Simulation summary

With MACE-MPA-0 (machine-learned potential), we obtain for tetragonal GdSeS [P4/nmm, no. 129] (shear strain of +2.25% between the [100] and [001] directions) a total energy per atom referenced to zero strain of 1.287 meV atom⁻¹ and a τ of 0.842 GPa. Measurements on unstrained PbTiO3 (P4mm) find a volume of 12.63 Å³/atom (diffraction). With LDA, we obtain for tetragonal PbTiO₃ [P4mm, no. 99] (under biaxial strain of +2.4% in the (001) plane) a volume of 12.2 A^3/atom. Calculations on NiFe [C2/m] (+1.6% uniaxial strain along [001], other dimensions held) with PET-OMat-S (machine-learned potential) yield a total energy per atom referenced to zero strain of 2.608 meV atom⁻¹ and a uniaxial stress (tension positive) of 4.609 GPa. With PBEsol, we obtain for orthorhombic AuAlZr₂O₆ [Pmm2, no. 25] (remark: doubtful) a hole eff. mass (directional harmonic avg.) of 0.739 m₀. Calculations on tetragonal Pb₂HfSnO₆ [P4/mmm, no. 123] with PBEsol (remark: doubtful: it includes the strain energy of another functional's geometry) yield an E_f of -2.07 eV per atom. With PBE, we obtain for CsNaClI [R3m] (remark: without LO-TO splitting) a top zone-centre optical mode of 133 1/cm. With rSCAN, we obtain for a sheet of MnBiSbTe₄ a hole eff. mass (directional harmonic avg.) of 0.337 m₀ and a largest single-site spin moment (m_max) of 4.363 Bohr magnetons. Calculations on wurtzite BN ((101̄0) biaxial strain, ε∥ = +1.6%, ε⊥ = 0) with non-SCC DFTB (tight binding) yield a total energy per atom referenced to zero strain of 7.008 meV atom⁻¹ and a mean biaxial stress (tension positive) of 10.54 GPa.